Computed values

tetragonal LaOBiS2 (P4/nmm), free-standing 2D crystal, layer number N = 1
functional: vdW-DF
E_vac − E_CBM: 4.23 eV

orthorhombic germanium selenide, free-standing 2D crystal, number of layers: 2
functional: HSE03
E_vac − E_CBM: 3.44 eV
expt.: GeSe (Pnma): electron affinity 4.27 eV (ionisation energy less the band gap)

orthorhombic BaSrSi4 (barium strontium silicide) (C222_1), (110) surface plane, 20.0 Å slab
functional: r²SCAN
E_vac − E_CBM: 3.28 eV

ilmenite sodium antimonate(11-20) surface, 8.0 Å slab
functional: LDA
E_vac − E_CBM: 5.22 eV

LiAlF4 (P-43m), (110) surface, 5.9 Å film
functional: HSE06@PBE
E_vac − E_CBM: 2.61 eV

rhombohedral BiSbSe2Te (R3m), free-standing 2D crystal, number of layers: 2
functional: PBE+D3(BJ)
E_vac − E_CBM: 4.74 eV

karrooite (magnesium dititanate) (Cmcm), (001) surface plane, 10.1 Å slab
functional: HSE
E_vac − E_CBM: 3.35 eV

ε-InSe (P-6m2), sheet, 1 layer
functional: PBE+D3(BJ)
E_vac − E_CBM: 4.37 eV
expt.: InSe (layered, R3m): electron affinity 4.45 eV (few layers)